Computed values

tetragonal Ca2LaIn9 (I4/mmm, No. 139), I4/mmm ordering, 56% unlike pairs by DFT (PBEsol) → formation energy from the elements -0.41 eV atom⁻¹
tetragonal NbMnNi2 (I4/mmm, No. 139), lattice parameters set to MoMnNi2 values by r2SCAN meta-GGA → aggregate compressional wave velocity V_P 6.113 km/s, transverse elastic wave velocity in the polycrystal 3.167 km/s, θ_D from elastic constants 458.7 K
ZnHfO3 (R-3) by DFT (PBEsol) → conduction-band effective mass 0.39 m₀
orthorhombic BaSr5ZrO8 (Immm, No. 71) by AM05 (remark: doubtful: it includes the strain energy of another functional's geometry) → formation energy from the elements -3.01 eV atom⁻¹
orthorhombic WNi3 (Pmmn, No. 59) by HSE03 → θ_D from elastic constants 423.9 K
tetragonal Cu2PtAl3 (P4/mmm, No. 123) by mBEEF → V/N 13.3 Å^3/atom
trigonal BaZn2P2 (P-3m1, No. 164) by PET-OMAD-S (machine-learned potential) → V/N 21.4 Å^3/atom [lab value: BaZn2P2 (I4/mmm): volume 21.37 Å³/atom (diffraction)]
cubic ScAuPd4 (F-43m, No. 216), lattice parameters set to ErAuPd4 values by HISS → calculated E_gap 0.00 eV
hexagonal TiWInC (P6_3mc, No. 186) by r2SCAN meta-GGA → volumetric mass density 10.21 g/cm3, avg. NN distance r_NN 2.326 Å, lattice parameter a 3.093 Å, lattice parameter c 14.07 Å, average W-site bond length (3 nearest neighbors) 2.129 Å
BaLa2O4 (Cmcm), +1.5% uniaxial strain along [100], other dimensions held by DFT (PBEsol) (remark: doubtful) → hole effective mass (harmonic mean over directions) 1.763 m₀
cubic PdAsSe (P2_13, No. 198) by rSCAN (remark: doubtful: it includes the strain energy of another functional's geometry) → formation energy from the elements -0.38 eV atom⁻¹
triclinic ordered Mg0.25Cd0.25Hg0.5Se (P-1, No. 2), (010) in-plane biaxial strain of -2.4% by r2SCAN meta-GGA → V/N 26.1 Å^3/atom
orthorhombic Au4In3Sb (Pmmm, No. 47) by r2SCAN meta-GGA → volumetric mass density 11.35 g/cm3, avg. NN distance r_NN 2.836 Å
tetragonal WCo3Al2 (P4/mmm, No. 123) by r2SCAN meta-GGA → V/N 11.7 Å^3/atom
tetragonal TaNi5 (P4/mmm, No. 123) by SevenNet-l3i5 (machine-learned potential) → C11 176.7 GPa, C12 211.9 GPa, C13 138.5 GPa, C33 295.7 GPa, C44 54.68 GPa
YAlCl6 (C2), -1% biaxial strain in the (001) plane by r2SCAN+D3(BJ) → calculated E_gap 5.02 eV
rhombohedral GeBi2Te4 (R-3m, No. 166), (10-10) in-plane biaxial strain of -1% by r2SCAN+rVV10 → strain along the (10-10) plane normal 0.628 %
Fe5Ge2 (C2/m), no spin by r2SCAN meta-GGA → lattice parameter a 7.815 Å, unit-cell parameter b 3.480 Å, lattice parameter c 5.687 Å, volumetric mass density 9.173 g/cm3, avg. NN distance r_NN 2.435 Å
rhombohedral Hg3SnSeTe3 (R3m, No. 160) by DFT (PBEsol) → electronic density of states near the Fermi level (within about 0.2 eV) 0.393 states/eV per atom
trigonal Eu2MnH6 (P-3m1, No. 164), lattice parameters set to Eu2MgH6 values by HSE06 hybrid DFT → maximum local spin moment 6.827 Bohr magnetons
hexagonal Fe3SiTe2 (P6_3/mmc, No. 194) by rVV10 → volumetric mass density 6.539 g/cm3, avg. NN distance r_NN 2.457 Å, lattice parameter a 3.968 Å, lattice parameter c 16.79 Å, average Si-site bond length (3 nearest neighbors) 2.291 Å
monoclinic Y2NiZnO6 (C2/m, No. 12) by DFT (PBEsol) (remark: doubtful) → hole effective mass (harmonic mean over directions) 3.171 m₀
monoclinic Si2C3 (C2/m, No. 12), uniaxial [100] strain of +2% by r2SCAN meta-GGA → hole effective mass (harmonic mean over directions) 0.423 m₀, ΔE vs. the undeformed cell 4.407 meV per atom, uniaxial stress σ (positive in tension) 6.906 GPa
tetragonal Ni9AuSn2 (P4/mmm, No. 123) by DFT (PBEsol) → V/N 12.3 Å^3/atom